First-principles data

Formula & Symmetry & Case & Functional & Remark & Result & experiment \\
\hline
Ca8Pt5Au & I-4 & cadmium-on-calcium substitution (3-fold site), substitution level 1/16 & DFT (r2SCAN) & - & DOS near E_F (about ±0.4 eV) 0.380 states/eV per atom & - \\
tetragonal spinel GeCu2O4 & - & - & DFT (PBEsol) & not the ground state; doubtful: it relaxed to a cell whose proportions differ from the given one's by over 8% & DOS near E_F (about ±0.4 eV) 0.318 states/eV per atom; spin polarization P close to the Fermi level -1.31 %; maximum spin magnetic moment on a single atom 0.493 μB & ordered moment 0.89 μB (for Cu, roughly, at 2 K, by neutron diffraction, on a powder) \\
U2Ir2Sn & P4/mbm & - & PBEsol+SOC & doubtful & DOS near E_F (about ±0.4 eV) 1.835 states/eV per atom; maximum spin magnetic moment on a single atom 0.635 μB; magnitude of the largest atomic orbital magnetic moment 1.057 μB & - \\
YAu4Zn3 & R-3m & scandium-on-yttrium substitution, substitution level 1/4 & hybrid DFT (HSE06) & - & DOS near E_F (about ±0.4 eV) 0.320 states/eV per atom & - \\